DFT (r2SCAN) predicts that the (0001) surface of Y2Pd6B (space group R-3m) (4.6 Å film) has a mean distance to the closest neighbouring atom of 2.296 Å, a z_max − z_min of the slab's atomic positions of 2.362 Å and a shortest interatomic distance of 2.131 Å. DFT (PBEsol) predicts that the (10-10) surface of Pd₃AgCu₂ (space group P-3m1) (4.7 Å thick film) has a density of states N(E) averaged over approximately EF ± 0.2 eV of 0.827 states/eV per atom. DFT (PBEsol) predicts that Fe4Co3PtNi2 (space group Amm2) has a formation energy from the elements of -0.03 eV per atom. DFT (PBEsol) predicts that the (10-10) surface of Sc₃Cu₃SiGe₂ (space group P-62m) (16.7 Å thick film) has a density of states N(E) averaged over approximately EF ± 0.2 eV of 0.307 states/eV per atom. DFT (r2SCAN) gives Cr substituting for Fe in FeRh4Si2 (space group R-3m) (1 in 4) an a of 4.070 Å, a c of 19.98 Å, an average distance from the dopant site to its 8 nearest neighbors of 2.505 Å and a volume change per atom of 0.132 %. sX-LDA gives the (11-20) surface of InAu₂Sb (space group P-6m2) (8.6 Å thick film) a work function φ of 4.70 eV. PET-OMat-S (machine-learned potential) gives Ni₈Ga₂Sb (space group C2/m) a softest optical mode frequency at q = 0 (negative if unstable) of 98.67 cm⁻¹. DFT (PBEsol) gives the (100) surface of Mg₂HgZn₂Se₅ (space group I-4m2) (8.3 Å thick film) a computed minimum direct band gap of 1.385 eV. AM05 gives AuAg (space group Pmma) a V/N of 17.1 Å^3/atom. DFT (PBEsol) gives a Rh-on-Ge substitution (Rh_Ge) in thortveitite-type indium germanate (sublattice concentration 1/8) a net μ_spin per cell of 1 μ_B and a maximum site-projected spin moment of 0.482 μ_B. HISS gives Na₂ThAg₂Se₄ (space group C2/m) a computed minimum direct band gap of 2.346 eV. DFT (PBEsol) gives Li2BaSiSSe3 (space group Cm) a formation energy from the elements of -1.27 eV per atom. hybrid DFT (HSE06) predicts that SrMgH₄ (space group Cmc2₁) has an a of 3.948 Å, a b-axis lattice constant of 13.53 Å, a c of 5.579 Å, a ρ of 2.584 g/cm3, a mean distance to the closest neighbouring atom of 2.002 Å and a shortest interatomic distance of 1.886 Å. In experiments on it, a = 3.966, b = 13.685, c = 5.575 Å (295 K, neutron powder diffraction, on the paper's own axes). WC predicts that the neutral N interstitial (Nᵢ) in ZrTi₃Ge₂ (space group I4mm) (supercell size: 30 atoms, reference: pure elements) (remark: doubtful: it includes the strain energy of another functional's geometry) has an E_form of -1.58 eV. HSE06+D3(BJ) predicts that InGa7Te2Se6 (space group P3m1) has a computed largest gap near EF of 0.724 eV and a computed gap between the highest occupied and lowest unoccupied levels of 0.724 eV. HISS gives the (001) surface of LaPtGe₂ (space group Cmcm) (8.8 Å thick film) (remark: doubtful: it includes the strain energy of another functional's geometry) a surface formation energy of 1.06 J/m2.